compound, symmetry, case, functional, remark, result, measured
Ti5Al2C2N, R-3m, -, OFR2, -, electronic density of states near the Fermi level (within about 0.4 eV) 0.391 states/eV per atom, -
Y3ScIn4, P4/mmm, "(110) slab, 12.9-Å-thick slab", HSE, -, computed band gap 0.00 eV, -
Sc4NiCu3, P4/mmm, "neutral Ni vacancy, 32-atom cell", r2SCAN+rVV10, -, electronic density of states near the Fermi level (within about 0.4 eV) 0.698 states/eV per atom, -
Cu3Au-type TiIr3, -, "Sc replacing Ti, 1/8 substitution", HSE, doubtful: it includes the strain energy of another functional's geometry, ΔE_sub 0.65 eV, -
Sc2Se2Te, Immm, -, MACE-MPA-0 (machine-learned potential), -, Voigt–Reuss–Hill shear modulus 27.83 GPa; isotropic Young's modulus in the Voigt–Reuss–Hill (VRH) scheme 66.29 GPa; Poisson's ratio (Hill) 0.191; polycrystalline longitudinal elastic wave velocity vl 3.991 km s⁻¹; aggregate shear-wave velocity VS 2.467 km s⁻¹; Debye temperature from elastic wave velocities 269.1 K, -
Hf2PdNi9, P4/mmm, "neutral Ni-site vacancy (site 4 of 4), pure-element reservoirs, 48-atom supercell", r2SCAN+rVV10, doubtful: it includes the strain energy of another functional's geometry, formation energy E_f 1.39 eV, -
TiTa2Nb2, C2/m, "(100) surface, 6.7 Å film", HISS, -, computed band gap 0.00 eV, -
Y3Ru2Zn, P4/mmm, "(110) slab, 4.8-Å-thick slab", r²SCAN, -, average nearest-neighbor distance ⟨dNN⟩ 2.677 Å; extent of the slab's atomic coordinates along the surface normal 2.755 Å; shortest interatomic distance 2.596 Å, -
Pd2AuBi4, R-3m, "(10-11) slab, 3.9-Å-thick slab", HISS, -, computed band gap 0.00 eV, -
BaLaS2F, P4/nmm, "(100) slab, 8.3-Å-thick slab", HSEsol, -, "computed direct gap Eg,dir 2.326 eV", -
AuAgIn, I4mm, -, GGA-PBEsol, -, V/N 18.6 A^3/atom, -
gamma-TeO2, P212121, "(100) surface, 6.4 Å film", HISS, -, "computed direct gap Eg,dir 4.317 eV", "bulk TeO2 (alpha-TeO2 (paratellurite), P41212): smallest direct gap 3.79 eV (powder, diffuse reflectance spectroscopy)"